DFT results

SrZrO3 in Pnma by r2SCAN -> incompressibility 160 GPa; vs measured: bulk modulus = 157 GPa (powder, quoted from McKnight et al. and Knight and Bull)
BaBS3 in P21/c, (111) surface by r2SCAN -> surface energy γ 0.33 J/m^2
rhombohedral intermetallic Rh2Pb3 in R-3c, rhombohedral by r2SCAN -> formation energy per atom -0.10 eV atom⁻¹
tetragonal lanthanum bismuth telluride La4BiTe3 in I4/mmm, tetragonal by the RPA on the bulk modulus (on r²SCAN's orbitals) -> RPA bulk modulus 64 GPa
tetragonal intermetallic HfCu in P4/nmm, tetragonal by optB86b-vdW -> formation energy per atom -0.17 eV atom⁻¹
monoclinic Ba(SCN)2 in C2/c, monoclinic by diffusion Monte Carlo on cohesion (with LDA's fixed nodes, against r²SCAN) -> cohesive energy correction ΔE_coh from diffusion quantum Monte Carlo -0.06 eV atom⁻¹
tetragonal Cd4TeSeS2 in I-42m, tetragonal by r²SCAN+rVV10 -> O2 mass uptake (step 1) 17.8 %
monoclinic Sr2Cu(OH)6 in P21/c, monoclinic, transition: Néel by HSE06 fit to orders -> Weiss temperature θ from exchange constants fitted to HSE06 spin-configuration energies 0.0 K
rock-salt YSb in Fm-3m, cubic by PBEsol -> density 6.11 g/cm^3, energy above the convex hull of competing phases -200 meV per atom, N(EF) 0.15 per eV per atom; vs measured: density = 5.97 g/cm³ (cubic)
tetragonal intermetallic Nb3Be2 in P4/mbm, tetragonal by r2SCAN -> density 6.92 g/cm^3, energy above the convex hull of competing phases -13 meV per atom, E_coh 5.53 eV atom⁻¹, N(EF) 0.85 per eV per atom
rock-salt LaS by the RPA on formation and cohesion (on r²SCAN's orbitals) -> random-phase-approximation (RPA) formation energy -2.30 eV atom⁻¹; vs measured: formation enthalpy = -464.42 kJ/mol (298 K)
LaNiAl6 in P4/mmm by r2SCAN -> G 63 GPa, E 154 GPa
cubic intermetallic ScIn7 in Fm-3m, cubic by r2SCAN -> V/N 24.6 Å3/atom
tetragonal BaLa4Cu4FeO13 in P4/m, tetragonal by r²SCAN+rVV10 -> incompressibility 152 GPa
orthorhombic SiI2Br in Pnma, orthorhombic, (011) slab by r²SCAN+rVV10 -> surface energy γ 0.11 J/m^2
rhombohedral intermetallic Fe8Al in R-3, rhombohedral by r2SCAN -> V/N 11.9 Å3/atom